Simulation summary

According to PBE0@PBE, the (11-20) surface of PbCdSSe (R3m) (6.3 Å film) has a calculated band gap of 3.06 eV. At the PBE level, a neutral N vacancy defect (3-fold site) in orthorhombic Al2InN3 (Cmc2_1, #36) (48-atom supercell) shows a mean outward shift of the defect site's first shell of neighbours of 0.105 Å and a largest shift of a host atom of 0.206 Å. According to vdW-DF-cx, Ba4Si3GeO12 (P1) has an electron effective mass of 0.50 electron masses. According to HSE06@PBE, the (100) surface of SnSi3 (C2/m) (13.2 Å film, hydrogen-capped) has an ionization energy of 4.95 eV. According to PBEsol, a monoclinic Mo6W(1 1 0) slab (C2/m, #12) (8.6 Å thick) has a work function of 4.43 eV. Measurements on PdMg3 (P63cm) find a volume of 19.39 Å³/atom (293 K, diffraction). According to PBEsol, PdMg3 (Pm-3m) has a volume of 18.0 Å³ per atom. At the SCAN level, a tetragonal ClINaRb(1 1 0) slab (P4mm, #99) (12.9 Å thick) (remark: doubtful: it includes the strain energy of another functional's geometry) shows a surface energy of 0.13 J/m². At the PBEsol level, orthorhombic CRe2SiY (Cmcm, #63) shows a lattice constant a of 3.920 Å, a lattice constant b of 10.82 Å, a lattice constant c of 7.230 Å, a density of 10.86 g/cm³, a mean distance to the nearest neighbour of 2.196 Å and a mean distance from C to its 2 nearest neighbours of 1.940 Å. According to SevenNet-0 (machine-learned potential), a neutral H interstitial in cubic ordered Cs0.25Rb0.75H (Pm-3m, #221) (32-atom simulation cell, with respect to the elemental phases) has a formation energy of 0.57 eV. According to PBE+D3(BJ), an atomically thin sheet of monoclinic BiS3Sb (Cm, #8) (2 monolayers) has an electron effective mass of 0.41 electron masses. At the PBE level, Ge substituting for Al in In3AlN4 (P3m1) (1 in 4) shows a calculated gap between filled and empty levels of 0.000 eV. According to PBEsol, the neutral B interstitial in gray antimony (Sb) (32-atom supercell) has a largest shift of a host atom of 0.782 Å. Experimentally, ZrSiO4 (I41/amd) has a band gap of 7.1 eV (estimate from synchrotron-excited luminescence spectra). According to HSE06, ZrSiO4 (I41/amd) has a calculated band gap of 6.68 eV. At the revPBE level, a neutral W vacancy in NbWS2Se2 (P-6m2) (24-atom cell, from the pure elements) (remark: doubtful: it includes the strain energy of another functional's geometry) shows a formation energy of 5.58 eV. At the LDA level, a neutral W vacancy defect in hexagonal C3Mo2W (P-6m2, #187) (24-atom supercell) shows a density of states within about 0.4 eV of the Fermi level of 0.305 states/eV per atom. According to r2SCAN, an orthorhombic Ge2NiTi(1 0 0) slab (Pmn2_1, #31) (7.7 Å thick) has a density of states within about 0.2 eV of the Fermi level of 0.589 states/eV per atom. According to PBE, HfNbAlC (P-3m1) has a lattice constant a of 3.199 Å and a lattice constant c of 14.14 Å. According to r2SCAN, a sheet of TiPt2TeSSe4 has an energy of mixing from TiPt2S2Se4 and TiPt2Te2Se4 as such sheets of 46.63 meV/atom. According to WC, Cd substituting for Na in rhombohedral NaS2Y (R-3m, #166) (25% Cd doping) (remark: doubtful) has a net spin moment of the cell of 0.376 μB and a largest spin moment on one atom of 0.107 μB. At the HSE06 level, a rhombohedral ordered AlP0.5As0.5(11-20) slab (R3m, #160) (7.9 Å thick) shows a calculated band gap of 1.91 eV. According to revPBE, a neutral Zr vacancy defect in tetragonal GeHfS8Zr2 (P-42m, #111) (24-atom simulation cell, with respect to the elemental phases) (remark: doubtful: it includes the strain energy of another functional's geometry) has a formation energy of 7.20 eV. At the LDA level, a sheet of InGaSe2 (P3m1) (2 layers) shows a cleavage energy of 0.16 J/m². At the LDA level, a monoclinic AlCu3In2O6(1 0 0) slab (C2/m, #12) (14.3 Å thick) (remark: doubtful: the gap is so narrow that the bands may be crossed or inverted) shows a calculated smallest direct gap of 0.035 eV. According to PBE, Bi substituting for Ge (site 2 of 6) in trigonal Ge6PbSi5 (P3m1, #156) (1 out of 18) has a lattice constant a of 4.056 Å, a lattice constant c of 20.31 Å, a mean distance from the doped site to its 4 nearest neighbours of 2.719 Å and a change in volume per atom of 2.144 %.